Calculated properties

CuAgLa2 [P4/mmm, No. 123] by DFT-PBEsol -> cell volume per atom 25 A^3/atom
MnP-type NiSi [Pnma, No. 62], +1.5% biaxial strain in the (001) plane by optB86b-vdW -> cell volume per atom 12 A^3/atom; vs measured: unstrained NiSi (Pnma): volume 12.10 Å³/atom (diffraction)
Be2SnGeAs4 [I-4] by mBEEF -> cell volume per atom 21 A^3/atom
Re4S4Te3Se [R3m, No. 160] by DFT (r2SCAN) -> cell volume per atom 21 A^3/atom
CaYRu2Si2 [P4mm] by hybrid DFT (HSE06) -> cell volume per atom 19 A^3/atom
HgPbSTe [Cm, No. 8] by DFT (r2SCAN) -> cell volume per atom 30 A^3/atom
SnGe8Pb3 [Pmm2, No. 25] by DFT (r2SCAN) -> cell volume per atom 28 A^3/atom
MoSi2-type Ti2Pd [I4/mmm], -2.25% uniaxial strain along [100] by EAM (force field) -> cell volume per atom 17 A^3/atom; vs measured: unstrained Ti2Pd (I4/mmm): volume 16.00 Å³/atom (diffraction)